With r2SCAN+D3(BJ), we obtain for ordered MoS0.5SeTe0.5 (Pm) (under biaxial strain of -2% in the (001) plane) a calculated Eg of 0.99 eV.
With HSE06, we obtain for BaSbAs (Amm2) a calculated Eg of 0.00 eV.
With B1WC, we obtain for PdNa2O3 (C2/m) a calculated Eg of 2.57 eV.
Calculations on BeCu2Br2Cl2 (Fmm2) with r2SCAN yield a calculated Eg of 2.42 eV.
Calculations on ordered Ga0.25Al0.75N (P-4m2) with rSCAN yield a calculated Eg of 3.84 eV. Experimentally, Ga0.25Al0.75N (alloy, wurtzite, P63mc) has a band gap of 5.25 eV (film, 300 K, deep-UV photoluminescence).
With TM, we obtain for ordered ZnGe0.5Si0.5N2 (I-42m) a calculated Eg of 1.81 eV.
Calculations on Ti3C2 (P-3m1) (lattice fixed to that of Zr3C2) with HSE06 yield a calculated Eg of 0.00 eV.
With DD-RSH-CAM, we obtain for HgNa2SiS3Te (Cm) a calculated Eg of 2.17 eV.
Calculations on GaY3N (Pm-3m) (+1.6% uniaxial deformation along [001], cell otherwise fixed) with HSE06 yield a calculated Eg of 0.00 eV.
With vdW-DF-cx, we obtain for In2LuBa (P4/mmm) a calculated Eg of 0.00 eV.
Calculations on CuInS2 (copper indium disulfide) (I-42d) (lattice fixed to that of CuInSe2) with HSE06 yield a calculated Eg of 0.88 eV. When unstrained CuInS2 (tetragonal, I-42d) is measured, the band gap is 1.5 eV (direct).
Calculations on Cd2SrRb2S4 (C2/m) with HSE06 yield a calculated Eg of 2.77 eV.
Calculations on ordered AlP0.5As0.5 (P-4m2) (under biaxial strain of -2% in the (110) plane) with PBEsol yield a calculated Eg of 1.15 eV.
Calculations on AlSc3O6 (P-3m1) with evGW@r2SCAN yield a calculated Eg of 5.86 eV.
Calculations on ordered Ba0.5Sr0.5CaOTe (P3m1) with LDA yield a calculated Eg of 1.75 eV.
Calculations on GaOsNbSr (F-43m) with WC yield a calculated Eg of 0.20 eV.
Calculations on WTa3 (Cmcm) (lattice fixed to that of V3W) with HSE06 yield a calculated Eg of 0.00 eV.
With HSE06, we obtain for thortveitite-type indium pyrosilicate (+1% [001] uniaxial strain) a calculated Eg of 4.74 eV.
Calculations on ordered CdS0.25Te0.75 (Pmm2) with r2SCAN yield a calculated Eg of 0.94 eV.
With HSEsol, we obtain for Pd3Mg2Sb (P-3m1) a calculated Eg of 0.00 eV.
Calculations on AlMnIr2 (P4/mmm) with HSE03 yield a calculated Eg of 0.00 eV.
Calculations on Mg2Si (dimagnesium silicide) (Fm-3m) (+2% [111] uniaxial strain) with HSE06 yield a calculated Eg of 0.51 eV. In experiments on unstrained Mg2Si (Fm-3m), the band gap is 0.78 eV (optical indirect gap).
With HSE06, we obtain for Sn2Pb5S5Se2 (R3m) a calculated Eg of 0.43 eV.
With LDA (VWN), we obtain for PtZrGe (F-43m) (under biaxial strain of -4.5% in the (001) plane) a calculated Eg of 1.06 eV.
Calculations on ordered Cs0.5Rb0.5NaSe (P4mm) with DD-RSH-CAM yield a calculated Eg of 3.90 eV.
With GW (G0W0@PBE), we obtain for ordered ZnTe0.875S0.125 (P3m1) a calculated Eg of 1.89 eV.
With r2SCAN, we obtain for In2AgNaS4 (I-4) (lattice fixed to that of NaAgGa2S4) a calculated Eg of 1.84 eV.
Calculations on MgCd2ZnSe4 (R3m) with rMGGAC yield a calculated Eg of 2.17 eV.
Calculations on wurtzite CdS (P63mc) with DD-r2SCANH yield a calculated Eg of 2.56 eV. As measured, CdS (P63mc) has a band gap of 2.42 eV.
With CAM-B3LYP, we obtain for TaLaPb2O6 (R-3) a calculated Eg of 6.94 eV.
With rVV10, we obtain for GaCl (gallium(I) chloride) (Cmcm) a calculated Eg of 0.00 eV.
Calculations on Ag2Au2SnPbO4 (C2) with r2SCAN yield a calculated Eg of 1.01 eV.